First-principles data

According to HSEsol, titanite-type CaSi2O5 in C2/c has a theoretical band-gap energy of 7.01 eV.
At the HSE06+D3 level, alpha-bismuth oxide in P21/c, monoclinic shows a theoretical band-gap energy of 3.32 eV. Experiment gives it a band gap of 2.85 eV (α, monoclinic).
At the rVV10 level, zinc-blende ZnTe shows a longitudinal wave velocity v_l of 3.67 km s⁻¹, a transverse sound speed c_T of 1.99 km s⁻¹ and a θ_D of 211 K. When it is measured, the longitudinal speed of sound is 3.8 km/s (298 K) and the Debye temperature is 223 K.
At the vdW-DF3-opt2 level, CuNb3O8 in P21/c, monoclinic shows a theoretical band-gap energy of 0.79 eV. As measured, it has a band gap of 1.3 eV (300 K).
According to DFT (r2SCAN), rock-salt potassium chloride has a highest zone-centre mode frequency (LO/TO splitting included) of 211 1/cm and a longitudinal optical phonon frequency at the Γ point of 211 1/cm. Measurements on KCl (Fm-3m) find a zone-centre LO phonon of 213 cm⁻¹.
According to PBE+U, columbite nickel niobate has an a-axis length of 14.239 angstrom, a b of 5.786 angstrom and a c-axis length of 5.068 angstrom. Experiment gives NiNb2O6 (Pbcn) a = 14.023, b = 5.677, c = 5.018 Å (columbite, orthorhombic, 300 K, Pbcn setting, powder XRD, on the paper's own axes).
At the r²SCAN+rVV10 level, A15 V3Sn (remark: in its own antiferromagnetic order) shows a magnetic moment per atom of 0.00 μB per atom.
According to PBE+U, orthoferrite ytterbium ferrite in Pnma, orthorhombic has an Yb spin moment of 0.76 Bohr magnetons and a Fe spin moment of 3.82 Bohr magnetons.